Simulation summary

| Crystal | Space group | Case | Functional | Calculated band gap [eV] | experimental value |
|---|---|---|---|---|---|
| 21R-carborundum | - | +1.5% uniaxial strain parallel to [0001] | PBE+D3 | 2.03 | unstrained SiC (21R, R3m): band gap = 2.86 eV (exciton energy gap, at 4.2 or 6 K) |
| bismuth(III) oxybromide | P4/nmm, tetragonal | lattice parameters set to BiOCl values | DFT-LDA | 2.09 | unstrained BiOBr (matlockite, P4/nmm): band gap = 2.64 eV (indirect) |
| InAlNSb | R3m, rhombohedral | -2.25% strain along the [1-100] axis, no transverse cell relaxation | DFT (PBEsol) | 0.00 | - |
| ordered Zr$_{0.5}$Ti$_{0.5}$O$_{2}$ | Pc, monoclinic | -3.6% (010) biaxial strain | HSE06 hybrid DFT | 4.31 | unstrained Zr0.5Ti0.5O2 (alloy, Pbcn): band gap = 3.65 eV (diffuse reflectance at room temperature) |
| BiInS$_{2}$Te | Imm2, orthorhombic | - | HSE06@PBE | 1.81 | - |
| TiBiMn$_{2}$O$_{6}$ | R3, rhombohedral | - | DFT (PBEsol) | 0.00 | - |
| WMo$_{2}$N$_{3}$ | P6$_{3}$/mmc, hexagonal | -2.4% (0001) biaxial strain | r2SCAN meta-GGA | 0.00 | - |
| CdI2-type MgBr2 | P-3m1 | +0.5% biaxial strain in the (0001) plane | HSE06@PBE | 5.48 | unstrained MgBr2 (P-3m1): band gap = 8.2 eV |